At the r2SCAN meta-GGA level, SiGe₂ (space group P6₂22, #180) shows an atomic volume of 17.8 Å^3/atom.
According to DFT (PBEsol), Zn₂CuGaSe₄ (space group Pmm2, #25) has an atomic volume of 22.2 Å^3/atom.
As measured, Ca2ZnGe2O7 (P-421m) has a volume of 13.66 Å³/atom (diffraction). At the MACE-MPA-0 (machine-learned potential) level, melilite-type Ca₂ZnGe₂O₇ shows an atomic volume of 14.2 Å^3/atom.
At the EAM (force field) level, Ti₂W₅ (space group Fmmm, #69) (-1.5% biaxial strain in the (001) plane) shows an atomic volume of 16.0 Å^3/atom.